Crystal & Symmetry & System & Method & Volume [Å³/atom] & expt. \\
\hline
Ca5Ir3O12 & P-62m, hexagonal & - & DFT-r2SCAN & 12.2 & - \\
YGaH & Cmcm, orthorhombic & - & DFT-r2SCAN & 15.8 & - \\
ScTiN2 & R-3m & - & DFT-r2SCAN & 10.3 & - \\
HgCd3Sb3As2P3 & P21 & - & DFT-HSE06 & 28.6 & - \\
wurtzite AlSb & P63mc, hexagonal & - & DFT-r2SCAN & 29.4 & AlSb (F-43m): volume 28.86 Å³/atom (diffraction) \\
Na2Sn2S3 & Cm & - & r2SCAN+rVV10 & 25.3 & - \\
RhIrSe3 & R32, rhombohedral & - & r2SCAN+rVV10 & 18.9 & - \\
LiLa3Y3Al3Se14 & P1, triclinic & - & r2SCAN+rVV10 & 24.4 & - \\
AuSb2 & Pa-3 & - & r2SCAN+rVV10 & 25.1 & volume 24.60 Å³/atom (diffraction) \\
C40 TiSi2 & P6222 & - & DFT-r2SCAN & 14.0 & TiSi2 (Fddd): volume 14.14 Å³/atom (diffraction) \\
CsGa3S5 & P21/c & - & r2SCAN+rVV10 & 26.0 & - \\
BiInO3 & R3c, rhombohedral & - & DFT-HSE06 & 14.7 & BiInO3 (Pna21): volume 13.99 Å³/atom (diffraction) \\
Li3CaLaAu2Te2 & P4/nmm, tetragonal & - & DFT-r2SCAN & 22.9 & - \\
Bi2O3 & I-43m, cubic & - & DFT-r2SCAN & 17.4 & Bi2O3 (P-421c): volume 16.91 Å³/atom (diffraction) \\
Pt2GaSe2 & P63/mmc & - & rev-vdW-DF2 & 19.0 & - \\
SiO2 & I-42d, tetragonal & - & DFT-r2SCAN & 14.9 & SiO2 (P3221): volume 12.55 Å³/atom (diffraction) \\
Ta3S4 & P-6m2, hexagonal & treated as non-magnetic & DFT-r2SCAN & 17.0 & - \\
Li5Al10Nb3V2N20 & P21 & - & DFT-r2SCAN & 11.1 & - \\
Li3MgPd4Be16 & P-43m, cubic & - & DFT-r2SCAN & 9.8 & - \\
orthorhombic SiS2 & - & - & r2SCAN+rVV10 & 24.3 & volume 24.96 Å³/atom (diffraction) \\
ThOsSb3 & Pbcm, orthorhombic & - & revTPSS & 24.6 & - \\
Hf2CoCuSn2 & I-42d, tetragonal & - & DFT-r2SCAN & 19.0 & - \\
Ti4VCN4 & R3m, rhombohedral & - & DFT-r2SCAN & 9.4 & - \\
NaMoO3 & P-1, triclinic & - & DFT-r2SCAN & 12.6 & - \\
Tl2MgNiAl4F18 & P-1, triclinic & - & DFT-r2SCAN & 12.1 & - \\
K2Mg2(SO4)3 & P213, cubic & - & DFT-HSE06 & 13.1 & volume 12.84 Å³/atom (diffraction) \\
BiMg2O4 & Fd-3m, cubic & - & DFT-r2SCAN & 12.3 & - \\
CuSO4 & Pnma, orthorhombic & - & r2SCAN+U & 11.3 & volume 11.27 Å³/atom (100 K, diffraction) \\
PrNi2 & Fd-3m, cubic & - & DFT-r2SCAN & 16.2 & volume 16.10 Å³/atom (diffraction) \\
Se & P2/c, monoclinic & - & r2SCAN+rVV10 & 28.1 & Se (P21/c): volume 29.81 Å³/atom (299 K, diffraction) \\
Na2ZnGa3F12 & P-1 & - & DFT-r2SCAN & 12.8 & - \\
Cu15Zn20FeS36 & P3m1, trigonal & - & DFT-r2SCAN & 18.6 & - \\